Calculated properties

- ScAgAu$_2$Ga$_2$ (space group P$\bar{3}$m1, No. 164): r²SCAN enthalpy of formation -0.46 eV atom⁻¹
- Fr$_2$HgPoS (space group P2$_1$/m, No. 11): r²SCAN+rVV10 enthalpy of formation -0.85 eV atom⁻¹
- Y5ScIr6 (space group Cmmm): r²SCAN enthalpy of formation -0.88 eV atom⁻¹
- SrNi$_2$Si (space group R$\bar{3}$m, No. 166): r²SCAN enthalpy of formation -0.49 eV atom⁻¹
- Zr$_2$Pd$_4$GaAl (space group P$\bar{3}$m1, No. 164): r²SCAN enthalpy of formation -0.82 eV atom⁻¹
- Ag$_2$CrF$_6$ (space group P4$_2$/mnm, No. 136): r²SCAN+U enthalpy of formation -2.06 eV atom⁻¹
- W$_2$Ir$_9$Pt (space group P4/mmm, No. 123): r²SCAN enthalpy of formation -0.23 eV atom⁻¹
- CrB-type calcium monosilicide: r²SCAN enthalpy of formation -0.61 eV atom⁻¹; vs experimental value: formation enthalpy = -99.21 kJ/mol (powder, 298 K, Knudsen effusion mass spectrometry and microbalance)
- epsilon-copper(I) antimonide: r²SCAN enthalpy of formation 0.10 eV atom⁻¹; vs experimental value: Cu3Sb (phase not stated): formation enthalpy = -2.5 kcal/mol (298 K)
- K$_2$TlNiF$_6$ (space group R$\bar{3}$, No. 148): r²SCAN+U enthalpy of formation -2.49 eV atom⁻¹
- NiSc$_6$Se$_5$ (space group C2/m, No. 12): r²SCAN enthalpy of formation -1.62 eV atom⁻¹
- La$_3$Pt$_3$In$_8$ (space group C2/m, No. 12): r²SCAN enthalpy of formation -0.76 eV atom⁻¹
- Zn$_5$Ga$_3$ (space group I$\bar{4}$m2, No. 119): r²SCAN enthalpy of formation 0.08 eV atom⁻¹
- YTeO$_4$F (space group C2/m, No. 12): r²SCAN enthalpy of formation -2.28 eV atom⁻¹
- Mn2Pd9Te (space group P4/mmm): r²SCAN enthalpy of formation -0.30 eV atom⁻¹
- Mg$_2$Rh$_5$Si$_2$Sb (space group P4/mbm, No. 127): r²SCAN enthalpy of formation -0.72 eV atom⁻¹